DFT results

SOGGA predicts that ZrPtCu2 (Cmcm) has a volume of 15.0 Å³ per atom.

In the lab, unstrained V (Im-3m) shows a plasma energy of 5.16 eV (Drude fit by eye to infrared optical constants), a plasma energy of 5.29 eV (from infrared Drude fit, optical) and a plasma energy of 5.2 eV. BLYP gives body-centered cubic V ([111] axis strained uniaxially by +1.5%) a mean carrier speed at the Fermi energy of 3.704 10⁵ m/s, an intraband plasma frequency ω<sub>p</sub> (isotropic average) of 7.928 eV, a ħω_p,ab of 7.899 eV, a c-axis unscreened plasma energy of 7.986 eV, a product of resistivity and electron mean free path, averaged over directions of 3.517 10⁻¹⁶ Ω m² and a resistivity–mean free path product in the basal plane of 3.574 10⁻¹⁶ Ω m².